{"formula": "Ba₂AlTaO₆ (barium aluminum tantalum oxide)", "sg": "P4/mmm", "xc": "GW (G₀W₀@PBEsol)", "theoretical min. direct gap [eV]": 2.953}
{"formula": "ScInN₂ (scandium indium nitride)", "sg": "Cm", "xc": "HSE06", "theoretical min. direct gap [eV]": 2.565}
{"formula": "In3AlP3As", "sg": "P3m1", "case": "-0.75% uniaxial strain along [0001]", "xc": "GLLB-SC", "theoretical min. direct gap [eV]": 1.426}
{"formula": "Ge4SSe3", "sg": "Pm", "xc": "WC", "theoretical min. direct gap [eV]": 0.910}
{"formula": "Ga₃PAs₂", "sg": "Imm2", "xc": "HSEsol", "theoretical min. direct gap [eV]": 1.716}
{"formula": "HfMg₂GeO₆", "sg": "R3", "xc": "HSE06", "theoretical min. direct gap [eV]": 5.519}
{"formula": "4H-SiC", "case": "-0.5% uniaxial strain along [0001]", "xc": "GW (G₀W₀@PBE)", "theoretical min. direct gap [eV]": 4.357, "expt.": "unstrained SiC (cubic, F-43m): smallest direct gap 6.0 eV (300 K)"}
{"formula": "TlGaS₂ (thallium gallium sulfide)", "sg": "I4/mcm", "xc": "GW (G₀W₀@PBE)", "theoretical min. direct gap [eV]": 1.424, "expt.": "TlGaS2 (monoclinic, C2/c): smallest direct gap 2.62 eV (single crystal, low temperature, exciton peak plus estimated exciton binding energy, exciton absorption)"}
{"formula": "MgZnSe₂ (magnesium zinc selenide)", "sg": "P3m1", "case": "+1% uniaxial strain along [1-100]", "xc": "r2SCAN", "theoretical min. direct gap [eV]": 2.194}
{"formula": "PbCl2", "sg": "Fm-3m", "case": "-3% uniaxial strain along [110]", "xc": "HSE06", "theoretical min. direct gap [eV]": 5.198, "expt.": "unstrained PbCl2 (orthorhombic, Pnma): band gap 4.86 eV (5 K, from n=1 and n=2 excitons, assumed hydrogenic, exciton series)"}
{"formula": "WSTe", "sg": "Pm", "xc": "HSE06@PBE", "theoretical min. direct gap [eV]": 1.181}
{"formula": "GeSi3O8", "sg": "Cmmm", "case": "+3.38% shear strain between [010] and [001]", "xc": "rSCAN", "theoretical min. direct gap [eV]": 4.620}
{"formula": "Sc₂Ge₂Te₅", "sg": "P3̄m1", "case": "-3.6% uniaxial strain along [0001]", "xc": "HSE06", "theoretical min. direct gap [eV]": 0.861}
{"formula": "polar orthorhombic ZrO₂", "case": "+3% biaxial strain in the (100) plane", "xc": "r2SCAN", "theoretical min. direct gap [eV]": 4.288, "expt.": "unstrained ZrO2 (monoclinic, P21/c): smallest direct gap 5.3 eV (electron energy loss spectroscopy)"}
{"formula": "SrCaSn2O6", "sg": "I-42m", "xc": "LAK", "theoretical min. direct gap [eV]": 3.104}
{"formula": "MgZnSn2O6", "sg": "R3", "case": "+2.4% biaxial strain in the (0001) plane", "xc": "HSE06@PBE", "theoretical min. direct gap [eV]": 3.570}
{"formula": "BiAg₆SbSe₆", "sg": "R3", "case": "+1.5% shear strain between [11-20] and [1-100]", "xc": "RPBE", "theoretical min. direct gap [eV]": 1.248}
{"formula": "Cu₂S (copper sulfide)", "sg": "Cmcm", "xc": "WC", "remark": "doubtful: it relaxed to a cell whose proportions differ from the given one's by over 8%", "theoretical min. direct gap [eV]": 0.919, "expt.": "Cu2S (γ): smallest direct gap 1.83 eV (film, 300 K, transmission and reflection)"}
{"formula": "CuI", "case": "sheet", "xc": "GLLB-SC", "theoretical min. direct gap [eV]": 4.197}
{"formula": "MoSSe", "sg": "P3m1", "xc": "GFN1-xTB (tight binding)", "remark": "doubtful: it relaxed to a cell whose proportions differ from the given one's by over 8%", "theoretical min. direct gap [eV]": 0.789}
{"formula": "TiSi₂GeO₈", "sg": "P1̄", "case": "at 8 GPa", "xc": "PBEsol", "theoretical min. direct gap [eV]": 1.727}
{"formula": "SiGe", "sg": "C2/c", "case": "at 2 GPa", "xc": "GW (G₀W₀@PBEsol)", "theoretical min. direct gap [eV]": 1.077}
{"formula": "SnSi₇C₈", "sg": "Cm", "case": "at 6 GPa", "xc": "mBJ", "theoretical min. direct gap [eV]": 2.391}
{"formula": "GeSi₂", "sg": "C2/m", "case": "+1.5% uniaxial strain along [100]", "xc": "HSE06@PBE", "theoretical min. direct gap [eV]": 0.888}
{"formula": "LuTaO₄ (lutetium tantalum oxide)", "sg": "Pc", "xc": "SCAN", "theoretical min. direct gap [eV]": 4.002}
{"formula": "cubic perovskite ZrBaO₃", "case": "+0.75% uniaxial strain along [001]", "xc": "PBEsol", "theoretical min. direct gap [eV]": 3.260, "expt.": "unstrained ZrBaO3 (cubic perovskite, Pm-3m): smallest direct gap 4.86 eV (UV-visible transmittance)"}
{"formula": "Ag₃AuI₄ (silver gold iodide)", "sg": "P3m1", "xc": "PBE0@PBE", "theoretical min. direct gap [eV]": 2.593}
{"formula": "cubic HfO2", "sg": "Fm-3m", "xc": "HSE06@PBE", "theoretical min. direct gap [eV]": 5.558, "expt.": "HfO2 (monoclinic, P21/c): smallest direct gap 5.61 eV (powder, 300 K, diffuse reflectance)"}
{"formula": "Ga₂TeSe", "sg": "R3m", "xc": "PBE+D3(BJ)", "theoretical min. direct gap [eV]": 0.357, "expt.": "GaTe0.5Se0.5 (alloy, monoclinic, C2/m): band gap 1.8 eV (nanostructure, photoluminescence)"}
{"formula": "Sr₂TiZrO₆ (strontium titanium zirconium oxide)", "sg": "P4/mmm", "case": "at 1.5 GPa", "xc": "LAK", "theoretical min. direct gap [eV]": 2.757}
{"formula": "Al₂O₃ (aluminum oxide)", "sg": "P4̄m2", "xc": "HSEsol", "theoretical min. direct gap [eV]": 1.749, "expt.": "Al2O3 (sapphire, R-3c): band gap 9.0 eV (300 K)"}
{"formula": "GaAgSeS", "sg": "I2₁2₁2₁", "case": "-3% biaxial strain in the (001) plane, other dimensions held", "xc": "LDA", "theoretical min. direct gap [eV]": 0.732, "expt.": "GaAgSeS (alloy, I-42d): band gap 2.33 eV (nanostructure, UV-vis absorption edge extrapolation)"}